crystal & symmetry & case & theory & remark & highest optical phonon frequency at Γ [cm-1] & experiment \\
\hline
HfZrO4 & P-4m2 & -2% biaxial strain in the (001) plane & PBEsol & without LO-TO splitting & 698 & - \\
table salt & P6_3mc, #186 & lattice parameters set to AgCl values & PBE & without LO-TO splitting & 228 & NaCl (Fm-3m): highest zone-centre phonon = 164 cm⁻¹ (film, far-infrared transmission) \\
marcasite iron ditelluride & - & under uniaxial strain of -3% in the [010] direction & PET-OMat-S (machine-learned potential) & without LO-TO splitting & 277 & - \\
wurtzite aluminium nitride & P6_3mc, #186 & lattice parameters set to GaN values & PBEsol & without LO-TO splitting & 650 & AlN (F-43m): highest zone-centre phonon = 646 cm⁻¹ (film, infrared spectroscopic ellipsometry) \\